Within r²SCAN, SrAg2Au4 (space group I4/mmm, #139) is found to have a volume per atom of 20.3 Å^3/atom.
Ca3Cu12CdSn16O48 (space group Fm-3, #202) was studied in HSE, where its volume per atom equals 11.2 Å^3/atom.
Ni4TiGeO8 (space group F-43m, #216) was studied in r²SCAN+U+rVV10, where its volume per atom equals 10.1 Å^3/atom.
NaHf3N4 (space group P63/mmc) was studied in GGA-PBEsol, where its volume per atom equals 12.2 Å^3/atom.
In experiments on ZnMoO4 (P-1), the volume is 14.27 Å³/atom (diffraction). Within r²SCAN+U+rVV10, ZnMoO4 (space group C2/m, #12) is found to have a volume per atom of 13.2 Å^3/atom.
LuMg4Ga2 (space group Cmmm, #65) was studied in r²SCAN, where its volume per atom equals 21.1 Å^3/atom.
Within GGA-PBEsol, ordered Hf0.5Ti0.5W2 (space group F-43m, #216) is found to have a volume per atom of 17.4 Å^3/atom.
VCo2B4 (space group Immm, #71) was studied in r²SCAN, where its volume per atom equals 7.7 Å^3/atom.
La3Mg3Ni2 (space group C2/m) was studied in r²SCAN, where its volume per atom equals 25.2 Å^3/atom.
Within r²SCAN, Cu9In11Se20 (space group I-4, #82) is found to have a volume per atom of 25.4 Å^3/atom.
In the lab, CaGaO(BO3) (Ccc2) shows a volume of 13.38 Å³/atom (diffraction). Within HSE, CaGaO(BO3) (space group Ccc2, #37) is found to have a volume per atom of 13.5 Å^3/atom.
Experiment gives MnV2O4 (Fd-3m) a volume of 11.04 Å³/atom (diffraction). Within r²SCAN, MnV2O4 (space group Fd-3m) is found to have a volume per atom of 10.8 Å^3/atom.